Computed values

Ge2MoSi2Ti (Amm2, No. 38) by DFT-HSE06 -> cell volume per atom 14.4 A^3/atom
CrB-type vanadium monoboride, uniaxial strain ε = -1.6% along [010] by DFT-PBEsol -> cell volume per atom 8.8 A^3/atom; vs experimental value: unstrained VB (Cmcm): volume 9.43 Å³/atom (diffraction)
AuInPd2 (Pmm2, No. 25) by DFT-r2SCAN -> cell volume per atom 16.9 A^3/atom
MoV5 (Cmmm, No. 65) by r2SCAN+rVV10 -> cell volume per atom 13.5 A^3/atom
FeMn2Pd (Pmm2, No. 25), at 4 GPa by PET-OMat-S (machine-learned potential) -> cell volume per atom 11.7 A^3/atom
SbSc2Se (R3m, No. 160) by PET-MAD-S 1.6 (machine-learned potential) -> cell volume per atom 23.5 A^3/atom
Hf2TaMo3 (P4mm) by DFT-PBEsol -> cell volume per atom 17.3 A^3/atom
magnesium orthogermanate (Mg2GeO4) (Imma, No. 74), at 16 GPa by DFT-r2SCAN -> cell volume per atom 9.4 A^3/atom; vs experimental value: Mg2GeO4 (Fd-3m) at ambient pressure: volume 10.01 Å³/atom (diffraction)
HfSe3 (P21/m), -1% biaxial strain in the (001) plane by r2SCAN+D3(BJ) -> cell volume per atom 23.2 A^3/atom
RhY3Zn2 (P4/mmm, No. 123) by DFT-HSE06 -> cell volume per atom 22.0 A^3/atom
BiBrCa4S2 (I4/mmm, No. 139) by DFT-PBEsol -> cell volume per atom 26.4 A^3/atom
FeIn (Cmmm, No. 65) by DFT-PBEsol -> cell volume per atom 17.4 A^3/atom
ordered SnSe0.5S0.5 (I4_1/amd, No. 141) by DFT-PBEsol -> cell volume per atom 25.0 A^3/atom
MoRh (R-3m, No. 166) by PET-OMAD-S (machine-learned potential) -> cell volume per atom 14.3 A^3/atom
Al3Pt2Ru2Ti (P4mm, No. 99) by r2SCAN-L -> cell volume per atom 14.2 A^3/atom
Al4Ge2LaNi (R-3m, No. 166), (0001) plane strained biaxially by -2% by HISS+SOC -> cell volume per atom 18.7 A^3/atom